HSE06 hybrid DFT gives a freestanding sheet of Mo3WP4Br4 (remark: doubtful) an electron affinity χ of 2.94 eV. DFT (PBEsol) predicts that a freestanding sheet of 1T-CrTe2 (2 layers) has a work function φ of 5.18 eV. MACE-MPA-0 (machine-learned potential) gives antimony incorporated on the tin sublattice (Sb(Sn)) in SnSi5 (I-4m2) (1 in 5) a ΔE_sub of 0.20 eV. rev-vdW-DF2 predicts that a freestanding sheet of alpha-SnO (2 layers) has an ionization energy of 4.77 eV. In experiments on SnO (P4/nmm), the ionisation energy is 4.65 eV (film, p-type, measured in air, photoelectron spectroscopy in air). DFT-LDA predicts that As2Te3 (C2/m) has a calculated smallest valence-to-conduction band gap at the same k-point of 0.410 eV. When it is measured, the band gap is 1.0 eV (monoclinic, 0 K). DFT (PBEsol) predicts that cadmium incorporated on the indium sublattice (Cd(In)) (site 2 of 5) in In5Al3P4As4 (P1) (1 in 10) has a length of lattice vector a of 4.057 Å, a unit cell dimension b of 9.256 Å, a lattice parameter c of 10.91 Å, an average distance from the impurity site to the 4 nearest atoms of 2.570 Å and a lattice volume change on a per-atom basis of -0.412 %. AM05 gives hexagonal La2O3 (P-3m1) a calculated band gap Eg of 3.86 eV. Experimentally, it has a band gap of 6.0 eV (indirect, approximate). r2SCAN meta-GGA gives the (010) surface plane of Ag2PdO2 (Immm) (6.8 Å film) a work function φ of 4.95 eV. DFT (PBE) gives a neutral germanium vacancy (V(Ge)) (site 2 of 3) in Ge5C (I-4m2) (30-atom cell, Ge-rich) (remark: doubtful: it includes the strain energy of another functional's geometry) a defect formation enthalpy ΔHf of -0.47 eV. DFT (PBE) predicts that In2ScGaZn2O8 (Pm) (remark: doubtful) has a hole effective mass mh* harmonically averaged over directions of 2.035 mₑ. SCAN gives O3-type NaCrS2 (R-3m) a max. atomic spin moment ms of 3.001 μ_B. Measurements on it find an ordered moment of 3 μB (O3-type layered, rhombohedral, for Cr, quoted experimental value). r2SCAN+rVV10 gives a sheet of As2O3 (Fdd2) (1 layer) an ionization energy of 6.29 eV. DFT (PBEsol) gives PbAs2O6 (P-31m) a density ρ of 6.538 g/cm^3, an average distance from each atom to its closest neighbor of 1.932 Å, a length of lattice vector a of 4.925 Å, a lattice parameter c of 5.478 Å and a mean bond length at the As site for 6-fold coordination of 1.857 Å. In experiments on PbAs2O6 (P-31m), the density is 6.42 g/cm³ (288 K) and a = 4.87, c = 5.49 Å (PbSb2O6 type). DFT (PBEsol) gives Li substituting for Mg (site 2 of 3) in Mg5Zn2O7 (R-3m) (20% Li) (remark: doubtful) a net spin magnetic moment per cell of 1 μ_B. r2SCAN meta-GGA predicts that MoNiSi (F-43m) has an electronic density of states near the Fermi level (within about 0.4 eV) of 0.585 states/eV per atom, a spin polarization near the Fermi level of 43.27 % and a max. atomic spin moment ms of 1.417 μ_B. SCAN predicts that WV3O8 (Pmm2) has an electronic density of states near the Fermi level (within about 0.4 eV) of 0.283 states/eV per atom, a spin polarization near the Fermi level of 59.25 % and a max. atomic spin moment ms of 1.547 μ_B.